DFT results

We ran RPBE on lanthanum yttrium ruthenium antimonide (LaYRu4Sb4) (C2/m) (+1.5% uniaxial strain along [001]) and found that its density of states within about 0.2 eV of the Fermi energy is 0.473 states/eV per atom.

When chromium iron carbide (Cr2Fe2C) (P4/mmm) (+2% uniaxial strain along [001]) is calculated with GGA-PBE (remark: doubtful), the cell parameter a is 3.671 Å, the unit-cell parameter c is 3.912 Å, the ρ_calc is 7.172 g/cm³, the average nearest-neighbor distance is 2.012 Å, the shortest Cr–X distance (X in the first shell) is 1.956 Å and the longest Cr–X distance (X = first-shell neighbor) is 2.682 Å.

We ran LDA (VWN) on NbSSe (P-3m1) and found that its density of states within about 0.2 eV of the Fermi energy is 0.910 states/eV per atom.

We ran WC on B20 manganese monosilicide (P213) and found that its density of states within about 0.2 eV of the Fermi energy is 0.715 states/eV per atom, its degree of spin polarisation around EF is -28.59 % and its maximum atom-resolved spin moment is 0.874 μ_B. Experimentally, MnSi (P213) has an ordered moment of 0.4 μB (B20, for Mn, approximate, low-temperature helical phase).

We ran HSE06 hybrid DFT on YAl2Cu3O6 (C2/m) and found that its calculated VBM–CBM gap is 3.5 eV.

When NiCu3 (Pmmm) is calculated with GGA-PBE, the formation energy per atom is 0.0 eV/atom.

When 3C-SiC (F-43m) (+1% biaxial strain in the (111) plane) is calculated with GFN1-xTB (tight binding), the volume is 11 Å3/atom. Measurements on unstrained SiC (F-43m) find a volume of 10.35 Å³/atom (diffraction).

We ran PET-OMat-S (machine-learned potential) on CsCl-type HgMn (Pm-3m) (-1% uniaxial strain along [001]) and found that its volume is 18 Å3/atom. In the lab, unstrained HgMn (Pm-3m) shows a volume of 18.38 Å³/atom (diffraction).

We ran GGA-PBE on scheelite lanthanum niobate (+0.75% biaxial strain in the (001) plane) and found that its volume is 15 Å3/atom. Experimentally, unstrained LaNbO4 (C2/c) has a volume of 13.85 Å³/atom (diffraction).

We ran GGA-PBEsol on SnGe7Si4 (P3m1) (+2% biaxial strain in the (0001) plane) and found that its cell parameter a is 4.073 Å, its unit-cell parameter c is 19.66 Å, its ρ_calc is 4.346 g/cm³, its average nearest-neighbor distance is 2.454 Å, its shortest Ge–X distance (X in the first shell) is 2.411 Å and its longest Ge–X distance (X = first-shell neighbor) is 2.489 Å.

When barium zirconium tin oxide (Ba2ZrSnO6) (P4/mmm) (+3.6% biaxial strain in the (110) plane, other dimensions held) is calculated with GGA-PBEsol (remark: without LO-TO splitting), the highest optical phonon frequency at Γ is 696 cm⁻¹.

We ran Stillinger-Weber (force field) on cadmium zinc sulfide (CdZnS2) (R3m) (-1.5% biaxial strain in the (10-10) plane) and found that its total energy per atom referenced to zero strain is 4.847 meV atom⁻¹ and its mean in-plane stress σ∥ (positive = tensile) is -2.384 GPa.

We ran PBE+D3(BJ) on hafnium tetrachloride (P2/c) (+2% uniaxial strain along [100]) and found that its lowest zone-centre optic mode frequency (negative when imaginary) is 34.39 cm⁻¹, its ε∞ (isotropic average) is 3.213 and its orientationally averaged refractive index in the long-wavelength limit is 1.793.

We ran GGA-PBEsol on indium copper oxide (In3Cu5O4) (Cm) and found that its volume is 16 Å3/atom.

When L12 PaIr3 (-2.4% biaxial strain in the (001) plane) is calculated with WC, the density of states within about 0.2 eV of the Fermi energy is 0.483 states/eV per atom and the average electron speed at the Fermi level is 6.196 10⁵ m/s.

We ran GGA-PBE on sodium iron arsenide (P4/nmm) (+1% uniaxial strain along [001]) (remark: doubtful; without LO-TO splitting) and found that its highest optical phonon frequency at Γ is 297 cm⁻¹. Experiment gives unstrained NaFeAs (P4/nmm) a highest zone-centre phonon of 281 cm⁻¹ (single crystal, polarised Raman scattering).

We ran r2SCAN+D3(BJ) on magnesium cadmium tin oxide (MgCd2SnO4) (Amm2) (+1% uniaxial strain along [010]) and found that its cell parameter a is 3.708 Å, its lattice parameter b is 6.962 Å, its unit-cell parameter c is 9.231 Å, its ρ_calc is 6.019 g/cm³, its average nearest-neighbor distance is 2.048 Å and its shortest Mg–X distance (X in the first shell) is 1.947 Å.

When indium gallium aluminum oxide (InGa2AlO6) (R3) (-1.5% uniaxial strain along [0001]) is calculated with GGA-PBEsol, the average electron effective mass is 0.26 m₀.

We ran PET-MAD-S 1.6 (machine-learned potential) on lithium indium oxide (I41/amd) (+1.2% biaxial strain in the (001) plane) and found that its total energy per atom referenced to zero strain is 2.175 meV atom⁻¹ and its mean in-plane stress σ∥ (positive = tensile) is 2.609 GPa.

We ran GGA-PBEsol on cadmium germanium phosphide (R3m) (-3% biaxial strain in the (0001) plane) (remark: doubtful) and found that its average electron speed at the Fermi level is 3.999 10⁵ m/s.

When YLaSi2O7 (C2) is calculated with GGA-PBE (remark: doubtful), the directionally averaged hole effective mass (harmonic mean) is 2.411 m₀.

We ran GFN1-xTB (tight binding) on Al2PAs (P3m1) and found that its volume is 21 Å3/atom.

When LaLuTaNbO8 (P2) (+1% biaxial strain in the (010) plane) is calculated with AM05, the calculated smallest direct gap is 3.659 eV.

We ran PET-OMAD-S (machine-learned potential) on lithium magnesium antimonide (Li2MgSb) (P4/mmm) and found that its elastic stiffness constant C44 is 21.66 GPa, its ν (Hill average) is 0.163, its aggregate compressional wave velocity VP is 4.600 km s⁻¹, its vt (polycrystal) is 2.918 km s⁻¹ and its Debye temperature from elastic constants is 356.3 K.

We ran GGA-PBEsol on WCo2 intermetallic (I4/mmm) and found that its density of states within about 0.2 eV of the Fermi energy is 1.296 states/eV per atom, its average electron speed at the Fermi level is 2.723 10⁵ m/s, its degree of spin polarisation around EF is -38.99 % and its maximum atom-resolved spin moment is 1.076 μ_B.

When strontium tin zirconium oxide (SrSnZr2O6) (Pmm2) is calculated with GGA-PBEsol, the formation energy per atom is -3.1 eV/atom.

We ran PET-OMAD-S (machine-learned potential) on ScInN2 (R-3m) (-1.2% biaxial strain in the (0001) plane) and found that its lowest zone-centre optic mode frequency (negative when imaginary) is 145.6 cm⁻¹.

When strontium titanium ruthenium oxide (Sr2TiRuO6) (I4/m) (-1.2% biaxial strain in the (001) plane) is calculated with GGA-PBE, the volume is 12 Å3/atom.

We ran GGA-PBEsol on magnesium gallium aluminum selenide (MgGaAlSe4) (I-4) (at 2 GPa) and found that its lowest zone-centre optic mode frequency (negative when imaginary) is 78.15 cm⁻¹, its ε∞ (isotropic average) is 6.489, its orientationally averaged refractive index in the long-wavelength limit is 2.547 and its birefringence (ne − no) is 0.044.

When SnGe3O8 (C2/m) (-1% biaxial strain in the (001) plane) is calculated with GGA-PBE, the longest O–X distance (X = first-shell neighbor) is 2.082 Å and the strain component in the direction normal to (001) is 1.158 %.

When tetragonal silicon disulfide (I-42d) (+0.8% biaxial strain in the (001) plane) is calculated with HSE06@PBE, the calculated VBM–CBM gap is 4.4 eV.

We ran GGA-PBEsol on Co2Ag3Cu11 intermetallic (P3m1) and found that its density of states within about 0.4 eV of the Fermi energy is 0.480 states/eV per atom, its degree of spin polarisation around EF is -36.96 % and its maximum atom-resolved spin moment is 1.642 μ_B.